DFT results

TaNbAs2 [Pc] was studied in PET-OMAD-S (machine-learned potential), where its volume equals 17.1 Å³/atom.
Within GGA-PBEsol, Cd3HgSTe3 [P3m1] (-0.5% uniaxial strain along [11-20]) is found to have a volume of 31.7 Å³/atom.
Within HSE, Pd5Sn [C2/m] (-3% biaxial strain in the (010) plane) is found to have a volume of 15.3 Å³/atom.
Within GGA-PBEsol, PdB [I41/amd] (remark: doubtful: it relaxed to a cell whose proportions differ from the given one's by over 8%) is found to have a volume of 10.2 Å³/atom.
TaAg2 [Cmcm] was studied in r²SCAN, where its volume equals 17.2 Å³/atom.
ScTiB4 [P6/mmm] was studied in rev-vdW-DF2, where its volume equals 9.2 Å³/atom.
Within r²SCAN, Ge3SiC4 [Pm] is found to have a volume of 12.2 Å³/atom.
CsMg4PAs2 [P4/mmm] (at 4.5 GPa) was studied in r²SCAN, where its volume equals 23.5 Å³/atom.
Within HSE, Sn7Se5Te2 [R-3m] is found to have a volume of 28.5 Å³/atom.
Experimentally, WP2 (Cmc21) has a volume of 14.64 Å³/atom (diffraction). WP2 [Immm] was studied in PET-OMat-S (machine-learned potential), where its volume equals 15.2 Å³/atom.
Within HSE, TiRuNi2 [P4/mmm] is found to have a volume of 12.2 Å³/atom.
HfW2N2 [Immm] was studied in HISS+SOC, where its volume equals 11.7 Å³/atom.
Sc2CuSi2 [P4/mbm] was studied in MS0, where its volume equals 16.6 Å³/atom.
Within vdW-DF-C09, Ba2NiLi [R3m] is found to have a volume of 31.7 Å³/atom.
Within r²SCAN, GaAlO2 [R-3m] (+2.4% uniaxial strain along [1-100]) is found to have a volume of 10.5 Å³/atom.
SrCu4P2 [R-3m] was studied in r²SCAN, where its volume equals 15.6 Å³/atom.
Within MACE-MPA-0 (machine-learned potential), W3V [Fm-3m] is found to have a volume of 15.5 Å³/atom.
cubic Mg2Ge was studied in r²SCAN, where its volume equals 21.4 Å³/atom.
Within GGA-PBEsol, Ba3SnS4O [R3m] is found to have a volume of 29.4 Å³/atom.
Within GGA-PBEsol, Ni4ZnAs3 [P-6m2] is found to have a volume of 13.7 Å³/atom.
Within r²SCAN, ZnHg3Se4 [P-43m] is found to have a volume of 27.8 Å³/atom.
Within GGA-PBEsol, Ba4Zr3PbO12 [Im-3m] (+0.8% uniaxial strain along [111]) is found to have a volume of 14.9 Å³/atom.
CdHgZn2S4 [Cm] (+1.5% uniaxial strain along [010]) was studied in r²SCAN, where its volume equals 22.6 Å³/atom.
CuPt-ordered Ga2PAs (-0.5% biaxial strain in the (0001) plane) was studied in MS0, where its volume equals 21.4 Å³/atom.
As measured, Sr2GeSe4 (Ama2) has a volume of 28.70 Å³/atom (diffraction). γ-Sr2GeSe4 was studied in SevenNet-0 (machine-learned potential), where its volume equals 30.1 Å³/atom.
Within r2SCAN+D3(BJ), HfPt2Se5Te [P3m1] (-2.4% biaxial strain in the (0001) plane) is found to have a volume of 23.3 Å³/atom.
Within EAM (force field), PdNi5 [Cmmm] is found to have a volume of 11.6 Å³/atom.
Rb2K3AuO2Te [Pmm2] was studied in r²SCAN, where its volume equals 31.4 Å³/atom.
Mg2NbPd3 [P4/mmm] (-1% biaxial strain in the (100) plane) was studied in MACE-MPA-0 (machine-learned potential), where its volume equals 16.0 Å³/atom.
Ti3ZnC [P63/mmc] was studied in LDA, where its volume equals 13.2 Å³/atom.
As measured, ScIn3 (Pm-3m) has a volume of 22.18 Å³/atom (diffraction). ScIn3 [Fm-3m] was studied in GGA-PBEsol, where its volume equals 23.7 Å³/atom.
HfRhPtZn [I-4m2] was studied in r²SCAN, where its volume equals 15.5 Å³/atom.